First-principles data

compound	symmetry	system	method	remark	resistivity at 300 K [μΩ cm]	observed
Ag$_{2}$Mg$_{3}$Rh	P4/mmm	-	PBEsol	-	5.5	-
FeB-type TiSi	Pnma	-	r2SCAN	-	20.7	resistivity 63 μΩ cm (orthorhombic)
AgCuHf$_{2}$	P4/mmm	-	PBEsol	-	34.8	-
AlMg$_{2}$Y$_{3}$	P4/mmm	-	PBEsol	-	82.6	-
C$_{2}$Hf$_{3}$MoSi$_{2}$	P3m1	-	r2SCAN	-	38.3	-
C$_{2}$GeNb$_{4}$Zn	P-6m2	-	r2SCAN	-	83.8	-
Ti4GeSiC2	P-6m2	-	PBEsol	-	16.9	-
LaYH4	P4/mmm	1 + 1 superlattice	PBEsol	-	17.7	-
HfMoSi$_{4}$W$_{2}$	Pm	-	r2SCAN	-	83.5	-
Ga$_{2}$LaNi$_{4}$Y	P-6m2	-	PBEsol	-	21.2	-
NiAl7	C2/m	-	PBEsol	-	9.9	-
Al$_{4}$CuMo	I4/mmm	lattice parameters set to TiCuAl$_{4}$ values	PBEsol	-	11.6	-
fluorite-type H$_{2}$Lu	-	shear strain of +1.5% between the [001] and [110] directions	r2SCAN	-	13.7	unstrained H2Lu (cubic fluorite, Fm-3m): resistivity 9.3 μΩ cm (295 K, four-probe resistivity)
Ti6ZnAs2	P-62m	-	PBEsol	-	53.0	-
GaInLaY	F-43m	-	PBEsol	-	31.1	-
Al$_{3}$CuPd$_{2}$	P4/mmm	-	r2SCAN	-	8.6	-
CHfNb	Pmn2$_{1}$	-	r2SCAN	doubtful	31.0	-
Nb$_{5}$V$_{2}$	R-3m	-	PBEsol	-	34.7	-
AlAuNiZr	P-6m2	-	PBEsol	-	37.9	-
B$_{4}$TaV	P6/mmm	-	PBEsol	-	10.1	-
MoRuTi$_{2}$	Fm-3m	-	r2SCAN	-	10.8	-
AlC$_{2}$Zr	P4/mmm	-	r2SCAN	-	29.0	-
Ge$_{2}$Ti$_{3}$Zr	I4mm	-	PBEsol	-	39.7	-
AlNiRuTi	F-43m	-	r2SCAN	-	20.3	-
Ni6SiSb	P4/mmm	-	PBEsol	-	21.4	-
NbSiAs	P4/nmm	-3% biaxial strain in the (110) plane, other dimensions held	PBEsol	-	28.6	unstrained NbSiAs (P4/nmm): resistivity 410 μΩ cm (300 K)
Au$_{4}$LiY	R3m	lattice parameters set to YPdAu$_{4}$ values	r2SCAN	-	87.5	-
BPd$_{2}$	C2/m	-	r2SCAN	-	15.0	-
Ba$_{2}$CuN$_{2}$	I4/mmm	-	r2SCAN	-	41.4	-
NTi$_{2}$	Cmcm	-	PBEsol	-	17.0	-
Al$_{2}$CuIr$_{2}$Pt	C2	-	r2SCAN	-	11.7	-
N$_{4}$NbZr$_{3}$	Pmm2	-	PBEsol	-	20.7	-